Calculated properties

- AcI3 (P63/mmc): HSE06 hybrid DFT calculated minimum direct band gap 2.95 eV
- CaMgMo6S8 (P1): HSE06 hybrid DFT calculated minimum direct band gap 2.12 eV, bandgap calculated with spin–orbit coupling (SOC) 2.05 eV
- SrCeGd11Cu3O24 (P1): HSE06 hybrid DFT calculated minimum direct band gap 2.45 eV, theoretical density 7.56 g/cm^3, energy relative to competing phases 64 meV per atom
- V2O5 (Fdd2): r2SCAN+U calculated minimum direct band gap 3.11 eV [observed: V2O5 (Pmmn): smallest direct gap 2.3 eV (powder, diffuse reflectance)]
- HNaO9SSeSr2 (P3121, no. 152): r2SCAN meta-GGA calculated minimum direct band gap 3.96 eV
- GaO4Sb (P2/c, no. 13): r2SCAN meta-GGA calculated minimum direct band gap 2.25 eV, bandgap calculated with spin–orbit coupling (SOC) 2.22 eV
- Al2In3S8Tl3 (Cc, no. 9): HSE06 hybrid DFT calculated minimum direct band gap 2.42 eV
- Nd(IO3)3 (P21/c): HSE06 hybrid DFT (remark: 4f levels left out) calculated minimum direct band gap 4.91 eV, bandgap calculated with spin–orbit coupling (SOC) 4.81 eV
- Al2Ca4Sb2Se3 (P63/mmc, no. 194): HSE06 hybrid DFT calculated minimum direct band gap 2.42 eV, bandgap calculated with spin–orbit coupling (SOC) 1.21 eV
- TiSnO2F4 (P-1): HSE06 hybrid DFT calculated minimum direct band gap 5.42 eV, bandgap calculated with spin–orbit coupling (SOC) 5.33 eV
- Ba3Bi2O6 (I4/mmm, no. 139): HSE06 hybrid DFT calculated minimum direct band gap 1.67 eV
- As2O3 (P21, no. 4): HSE06 hybrid DFT calculated minimum direct band gap 4.43 eV [observed: As2O3 (monoclinic, P21/c): band gap 4.0 eV]
- HfKN4SrTa (P2/m, no. 10): HSE06 hybrid DFT calculated minimum direct band gap 1.74 eV
- AsBeIZn (Pna21, no. 33): HSE06 hybrid DFT calculated minimum direct band gap 3.03 eV, bandgap calculated with spin–orbit coupling (SOC) 2.84 eV
- LaYI4Br2 (C2): HSE06 hybrid DFT calculated minimum direct band gap 4.40 eV, theoretical density 3.65 g/cm^3, energy relative to competing phases 16 meV per atom
- CsNa2O4RbZr (Ima2, no. 46): r2SCAN+rVV10 calculated minimum direct band gap 3.87 eV
- half-Heusler HfPdSn (F-43m, no. 216): HSE06 hybrid DFT calculated minimum direct band gap 1.76 eV, bandgap calculated with spin–orbit coupling (SOC) 0.59 eV
- BiNaO3 (P-1, no. 2): HSE06 hybrid DFT calculated minimum direct band gap 2.65 eV
- Na3CuMo2O8 (C2/m): r2SCAN meta-GGA calculated minimum direct band gap 1.97 eV
- As2O8Ra3 (P-3m1, no. 164): HSE06 hybrid DFT calculated minimum direct band gap 5.81 eV, bandgap calculated with spin–orbit coupling (SOC) 5.71 eV
- Gd2O7Zr2 (Fd-3m, no. 227): HSE06 hybrid DFT calculated minimum direct band gap 4.71 eV, bandgap calculated with spin–orbit coupling (SOC) 4.59 eV
- InMgO5P (Pnma, no. 62): HSE06 hybrid DFT calculated minimum direct band gap 5.29 eV, bandgap calculated with spin–orbit coupling (SOC) 5.26 eV
- Be2MnO10Si2Y2 (P21/c, no. 14): r2SCAN+U calculated minimum direct band gap 3.57 eV
- InN4TaZn2 (I-42m, no. 121): HSE06 hybrid DFT calculated minimum direct band gap 3.56 eV, bandgap calculated with spin–orbit coupling (SOC) 2.90 eV